DFT results

Compound  Symmetry  System  Theory  Result  experiment
cubic Ag₃Ni  Pm3̄m  -  PBE  volume 16.0 A^3/atom  -
orthorhombic Zr₃MoN₄  Cmmm  [010] axis strained by +1.5%, remaining dimensions unchanged  PET-OMAD-S (machine-learned potential)  total energy per atom referenced to zero strain 4.248 meV atom⁻¹; σ_uniaxial (tensile > 0) 7.699 GPa  -
cubic Fe₂Ni  Fm3̄m  -  MACE-MPA-0 (machine-learned potential)  K0 119 GPa  Fe2Ni (alloy, Fm-3m): bulk modulus = 101.6 GPa (298 K, adiabatic)
monoclinic ordered Hf₀.₂₅Ti₀.₇₅Si₀.₅Ge₀.₅  Pm  -  PET-OMAD-S (machine-learned potential)  volume 15.6 A^3/atom  -
rhombohedral ordered Al₁.₅Ga₀.₅O₃  R3  ε_biax = +1% in the (0001) plane  PBEsol  theoretical minimum direct band gap 4.595 eV  Al1.5Ga0.5O3 (alloy, R-3c): band gap = 7.88 eV (film, XPS energy-loss onset)
ordered SnS₁.₂₅Se₀.₇₅  -  free-standing 2D crystal, +4.8% in-plane biaxial strain  HSE06@PBE  theoretical energy band gap 1.87 eV  -
orthorhombic LaCo₅P₃  Cmcm  -  PBE  lattice constant a 3.628 Å; cell parameter along the b axis 11.46 Å; unit-cell parameter c 11.42 Å  -
tetragonal CsKAgTlCl₆  P4/nmm  -  PET-MAD-S 1.6 (machine-learned potential)  volume 29.2 A^3/atom  -